Computed values

Cr in dilute solid solution in ordered Ta$_{0.25}$Nb$_{0.75}$C in Cmmm, No. 65 was studied in r2SCAN, where its heat of solution of Cr equals 0.32 eV, its heat of solution of Cr at saturation equals 0.32 eV and its change of volume by one atom of Cr equals -3.0 Å³.
CoGa$_2$(100) surface in P4/mmm, No. 123 was studied in r2SCAN, where its work function equals 4.40 eV.
Within r2SCAN, Li2ZnGeTe4 in I-4 is found to have a formation energy of -0.62 eV per atom.
Within r²SCANh, CrSn$_7$O$_{16}$ in R-3, No. 148 is found to have a volume of 10.7 Å³ per atom.
α-Sr$_2$VO$_4$ was studied in HSEsol, where its volume equals 12.9 Å³ per atom. In the lab, it shows a volume of 13.22 Å³/atom (diffraction).
Within r2SCAN, LiAu$_5$Zn$_2$ in Pbam, No. 55 is found to have a net magnetic moment of 0.00 μB per atom.
LuZnGaO$_4$(100) surface in C2/m, No. 12 was studied in r2SCAN, where its adsorption energy of whole H2O in the try's functional equals -0.48 eV.
ordered Mg$_{0.25}$Zn$_{0.75}$Te(110) surface in I-42m, No. 121 was studied in r²SCAN+rVV10, where its semilocal electron affinity equals 3.57 eV and its semilocal ionisation energy equals 5.58 eV.
Within r2SCAN, the (211) surface of Heusler Rh2MnGe in Fm-3m is found to have a surface energy of 1.77 J/m².
Ga$_7$Nb$_8$BO$_{32}$ in Cm, No. 8 was studied in r²SCANh, where its calculated band gap equals 4.52 eV.
Zn$_8$P$_8$TeSe$_8$S$_{15}$ in P1, No. 1 was studied in r²SCAN+D4, where its bulk modulus equals 31 GPa.
Within r²SCANh, In$_{31}$RhTe$_{16}$S$_{32}$ in Cm, No. 8 is found to have a net magnetic moment of 0.00 μB per atom.
Ba15SrZr12Ti4O48 in Cm was studied in r²SCANh, where its calculated band gap with spin-orbit coupling equals 4.07 eV, its density equals 6.13 g/cm³ and its energy above competing phases equals 15 meV/atom.
Within r2SCAN, BaCu$_3$O$_4$(001) surface in Cmmm, No. 65 is found to have an adsorption energy of H by r2SCAN of -0.44 eV, an adsorption energy of CO by r2SCAN of -0.56 eV and an adsorption energy of H less that of CO by r2SCAN of 0.12 eV.
Cu$_5$Si (pentacopper silicide) in P-62m, No. 189 was studied in PBEsol, where its formation energy equals -0.09 eV per atom.
Within HSE06, NaGdBr$_4$ in P2/c, No. 13 is found to have a calculated least direct gap of 5.10 eV.
tetragonal indium sulfide was studied in r2SCAN, where its electrons' distance to the next band at their edge equals 0.61 eV, its holes' least distance to the next band, among the states near their edge equals 0.00 eV, its hole mass in the lightest direction equals 1.06 mₑ, its distance from the holes' edge to the other spin's equals 0.00 eV and its holes' distance to the next band at their edge equals 0.17 eV.
Bi$_2$GeTe$_4$ in R-3m, No. 166 was studied in r2SCAN, where its holes' distance to the next band at their edge equals 1.15 eV.
Na4MgGe2Se6 in C2 was studied in r2SCAN, where its calculated band gap equals 2.32 eV. Measurements on it find a band gap of 2.53 eV.
Within r2SCAN, ThNi2Zn9 in I41/amd is found to have a net magnetic moment of 0.00 μB per atom.
Within r2SCAN, TaW in Cmmm is found to have an elongation of the equilibrium shape of 1.02, a flatness of the equilibrium shape of 1.018, a mean surface energy of the equilibrium shape of 3.11 J/m², a formation energy of a 5 nm particle of 0.354 eV per atom and a sphericity of the equilibrium shape of 0.94.
Within r2SCAN, BaPt$_3$Ga$_5$ in Cmcm, No. 63 is found to have a net magnetic moment of 0.00 μB per atom.
Within r2SCAN, Mn$_2$FeCoP$_2$(021) surface in Pmc2$_1$, No. 26 is found to have a surface energy of 1.87 J/m².
MgGeBr$_4$ in P2/m, No. 10 was studied in r²SCAN+rVV10, where its bulk modulus equals 20 GPa.
Within r2SCAN, Ta$_2$NbC$_2$(01-15) surface in R-3m, No. 166 (slab: large) is found to have an adsorption energy of F by r2SCAN of -2.019 eV.
MgZrO$_3$ (magnesium zirconate) in R-3, No. 148 was studied in r²SCAN+rVV10, where its mean surface energy of the equilibrium shape equals 1.47 J/m², its share of the equilibrium shape on its main form of face equals 40 %, its flatness of the equilibrium shape equals 1.4, its elongation of the equilibrium shape equals 1, its sphericity of the equilibrium shape equals 0.94 and its formation energy of a 5 nm particle equals -3.277 eV per atom.
Within r2SCAN, Mg$_2$RhZn$_3$ in R-3m, No. 166 is found to have a net magnetic moment of 0.00 μB per atom.
Ga$_4$SnSb$_2$Se in I-42m, No. 121 was studied in HSE06, where its calculated band gap equals 0.57 eV.
Within r²SCAN+rVV10, the (100) surface of LiTl3O2 in C2/m (remark: about 0.5 eV more on a face of like energy) is found to have a semilocal electron affinity of 3.85 eV and a semilocal ionisation energy of 4.79 eV.
Mg$_2$ZnS$_3$ in Cmc2$_1$, No. 36 was studied in r2SCAN, where its electronic permittivity by r2SCAN equals 4.23.
Ca$_2$Pd$_6$Sb(10-11) surface in R-3m, No. 166 was studied in r2SCAN, where its surface energy equals 1.10 J/m².
Pd$_7$Au in Fm-3m, No. 225 was studied in r2SCAN, where its net magnetic moment equals 0.28 μB per atom.